Calculated properties

Q: What does B3LYP give for rock-salt RbBr?
A: The calculated band gap is 5.6 eV.
In the lab, RbBr (Fm-3m) shows a band gap of 7.7 eV (single crystal).

Q: What does HSE give for ZnB12O14(OH)10 in P2_1/c?
A: The calculated band gap is 7.9 eV.

Q: What does HSE give for Na2IrO3 in C2/m?
A: The calculated band gap is 1.1 eV.
Experiment gives it a band gap of 0.34 eV (monoclinic layered honeycomb, single crystal, 130 K, angle-integrated photoemission with in-situ potassium deposition).

Task: estimate the LC-ωPBE result for Bi4Ge3O12 in I-43d (on the r2SCAN structure).
Answer: calculated band gap 10.1 eV
Measurements on Bi4Ge3O12 (I-43d) find a band gap of 4.1 eV (eulytite, 298 K, approximate value).

Q: What does QSGW give for KBiSe2 in R-3m (on the r2SCAN+rVV10 structure)?
A: The calculated band gap is 2.2 eV.
In experiments on it, the band gap is 1.09 eV (powder, diffuse reflectance).

Task: estimate the HSE06 with spin-orbit coupling result for Cs2ZnGe3S8 in P2_1/c (at the r2SCAN+rVV10 geometry) (remark: it relaxed far from the starting structure).
Answer: calculated band gap 3.2 eV
Experimentally, Cs2ZnGe3S8 (phase not stated) has a band gap of 3.32 eV.

Q: What does HSE give for Ce15B8N25 in R-3c (with r2SCAN cell and atomic positions)?
A: The calculated band gap is 0.0 eV.

Task: estimate the r2SCANh result for orthorhombic LaInO3 (with r2SCAN cell and atomic positions).
Answer: calculated band gap 4.3 eV

Task: estimate the vdW-DF2 result for bytízite (Cu3SbSe3).
Answer: calculated band gap 0.6 eV
Measurements on it find a band gap of 0.95 eV (powder, 295 K, optical absorption edge).

Task: estimate the r2SCAN0 result for LiNbO3-type LiTaO3 (with r2SCAN cell and atomic positions).
Answer: calculated band gap 6.5 eV
When it is measured, the optical gap is 4.7 eV (near-stoichiometric ferroelectric LiTaO3, UV-visible-NIR absorption).

Q: What does HSE give for K2PdSe10 in Pbam?
A: The calculated band gap is 1.8 eV.

Q: What does HSE06+D3 give for NdTe2 in P4/nmm (remark: 4f levels left out)?
A: The calculated band gap is 0.0 eV.
In the lab, it shows a band gap of 0.48 eV.

Q: What does HSE06, corrected for spin-orbit coupling give for Cs2CdSn3Se8 in P2_12_12_1?
A: The calculated band gap is 2.3 eV.
In experiments on it, the band gap is 2.16 eV (orthorhombic).

Task: estimate the TASK result for inverse spinel NiFe2O4 in Imma (on the r2SCAN+U structure).
Answer: calculated band gap 1.1 eV

Task: estimate the LC-ωPBE result for TlHgCl3 in Pnma (at the r2SCAN+rVV10 geometry).
Answer: calculated band gap 8.4 eV
When it is measured, the band gap is 2.74 eV (single crystal, 292 K, optical absorption edge).

Q: What does G0W0 from r2SCAN give for AgBiP2Se6 in R-3 (at the r2SCAN+rVV10 geometry)?
A: The calculated band gap is 2.3 eV.
Experimentally, AgBiP2Se6 (R-3) has a band gap of 1.6 eV (an indirect gap, at 20 K, by optical transmission, on a thin flake).

Task: estimate the HSE result for CsCl-type TlBr.
Answer: calculated band gap 2.7 eV
Experimentally, it has a band gap of 2.68 eV.

Q: What does r2SCANh give for Ba2EuSbO6 in Fm-3m?
A: The calculated band gap is 2.6 eV.

Task: estimate the HSE result for alpha-CaSiN2.
Answer: calculated band gap 4.8 eV
Experiment gives it an optical gap of 4.16 eV (orthorhombic, approximate value, diffuse reflection spectrum).

Q: What does mBJ give for Ba4Ge3S9Cl2 in P6_3 (at the r2SCAN+rVV10 geometry)?
A: The calculated band gap is 3.6 eV.
Experimentally, it has a band gap of 2.91 eV (hexagonal).

Q: What does B3LYP give for alpha-Fe2O3 in R-3c?
A: The calculated band gap is 3.3 eV.
As measured, it has a band gap of 2.2 eV (α, pure).

Q: What does DD-RSH-CAM with spin-orbit coupling give for RbSn2Br5 in I4/mcm (at the r2SCAN+rVV10 geometry)?
A: The calculated band gap is 3.7 eV.
Measurements on it find an optical gap of 3.2 eV (powder, optical spectroscopy).

Task: estimate the HSEsol result for pyrochlore KOs2O6.
Answer: calculated band gap 0.0 eV
Experimentally, KOs2O6 (Fd-3m) has a band gap of 0 eV (a metal, no gap).

Q: What does revTPSS give for 1T-TiSe2 in P-3m1?
A: The calculated band gap is 0.0 eV.
In the lab, it shows a band gap of 0.08 eV (1T, normal (undistorted) phase, single crystal, ARPES).